First-principles data

With SevenNet-l3i5 (machine-learned potential), we obtain for bcc Fe [Im-3m] (+1.5% biaxial strain in the (001) plane) an average volume per atom of 12 Å³/atom. Experiment gives unstrained Fe (Im-3m) a volume of 11.76 Å³/atom (298 K, diffraction).

With PBE, we obtain for HfP2S6 [Fdd2] (-1% biaxial strain in the (001) plane) a calculated minimum direct energy gap of 2.353 eV.

Calculations on ordered TaAs0.5P0.5 [Imm2] with PBEsol yield an average volume per atom of 16 Å³/atom.

With PET-OMat-S (machine-learned potential), we obtain for AgK5S3 [P-62m] (+0.5% biaxial strain in the (0001) plane) an average volume per atom of 34 Å³/atom.

Calculations on CuPt-ordered Ga0.5Al0.5As [R3m] (-3% uniaxial strain along [0001]) with CHGNet 0.3.0 (machine-learned potential) (remark: without LO-TO splitting) yield a highest Γ-point phonon frequency of 231 1/cm.

Calculations on CCuNS [P63mc] with LDA yield an average volume per atom of 16 Å³/atom. Measurements on CCuNS (Pbca) find a volume of 16.53 Å³/atom (diffraction).

Calculations on C6Eu3Rh8 [Fmmm] with PBE+U yield an average volume per atom of 14 Å³/atom.

Calculations on Zn3Zr [I4/mmm] with r2SCAN yield a calculated bandgap of 0.0 eV.

Calculations on β′-AuZn with PBE yield a mean density of states in a window of roughly ±0.2 eV centred on E_F of 0.240 states/eV per atom, a polycrystalline shear modulus in the Voigt-Reuss-Hill approximation of 20.36 GPa, an E_Hill of 57.79 GPa, an elastic constant C11 of 125.7 GPa, an elastic constant C12 of 115.8 GPa and an elastic constant C44 of 46.88 GPa. In the lab, it shows a C11 of 147.4 GPa (single crystal, experiment), a C12 of 133.9 GPa (single crystal, experiment) and a C44 of 66.6 GPa (single crystal, 0 K, resonant ultrasound spectroscopy).

With PBE, we obtain for Au2MnO4Sc [P-3m1] a ΔE_f of -1.6 eV atom⁻¹.

Calculations on CaO6PbSn2 [P4/mmm] with PBE (remark: doubtful) yield a hole effective mass (harmonic mean over directions) of 1.597 m_0.

Calculations on AgLaOS [P3m1] with PBEsol yield a lowest zone-center optical phonon frequency (negative if imaginary) of 33.42 1/cm.

Calculations on LaO8ScTa2 [Cm] (-1% biaxial strain in the (001) plane) with PBEsol yield a ΔE vs. the undeformed cell of 2.162 meV atom⁻¹ and an average in-plane stress (σ_xx + σ_yy)/2 (tensile > 0) of -2.430 GPa.

With r2SCAN, we obtain for C2In2KTl [P-6m2] a mean density of states in a window of roughly ±0.2 eV centred on E_F of 0.191 states/eV per atom.

Calculations on zincblende AsGa [F-43m] (+1.5% biaxial strain in the (110) plane) with bond-order (force field) yield a lowest zone-center optical phonon frequency (negative if imaginary) of 297.5 1/cm.

With r2SCAN, we obtain for KMoAsCl2 [P-6m2] (remark: doubtful: it includes the strain energy of another functional's geometry) a ΔE_f of -1.0 eV atom⁻¹.

Calculations on tetragonal BiIO [P4/nmm] (+0.8% biaxial strain in the (001) plane) with PBE+D3(BJ) yield a ΔE vs. the undeformed cell of 1.116 meV atom⁻¹ and an average in-plane stress (σ_xx + σ_yy)/2 (tensile > 0) of 0.978 GPa.

Calculations on zincblende CdSe [F-43m] with PET-MAD-S 1.6 (machine-learned potential) yield an average volume per atom of 29 Å³/atom. Measurements on CdSe (P63mc) find a volume of 28.05 Å³/atom (diffraction).

With r2SCAN+rVV10, we obtain for ordered In0.75Ga0.25P [P-43m] (on the lattice of In3GaAs4) a ν_H of 0.187, a polycrystalline longitudinal sound velocity of 4.738 km s⁻¹, a v_t (polycrystal) of 2.940 km s⁻¹ and a θ_D from the mean sound velocity of 323.0 K.

Calculations on LiMnGeO4 [P21/m] with PBE+U yield a ΔE_f of -2.1 eV atom⁻¹.

With PBE, we obtain for Th3P4-type Hf3N4 (+2% biaxial strain in the (111) plane, other dimensions held) a hole effective mass (harmonic mean over directions) of 0.577 m_0 and an average in-plane stress (σ_xx + σ_yy)/2 (tensile > 0) of 7.668 GPa.

With PBEsol, we obtain for ordered Ge0.125Si0.875 [R3] (-3% biaxial strain in the (0001) plane) a unit-cell parameter a of 9.131 Å, a c of 5.854 Å, a D_calc of 3.173 g/cm³, an average nearest-neighbor distance of 2.340 Å, a minimum first-shell coordination distance d_min of Ge of 2.380 Å and a maximum first-shell Ge–neighbour separation r_max of 2.395 Å.

With optB88-vdW, we obtain for trigonal Bi2MnSe4 a magnetization M of 0.7 Bohr magnetons per atom.

With TPSS, we obtain for an ultrathin sheet of AlCdInO4 a hole effective mass (harmonic mean over directions) of 0.635 m_0.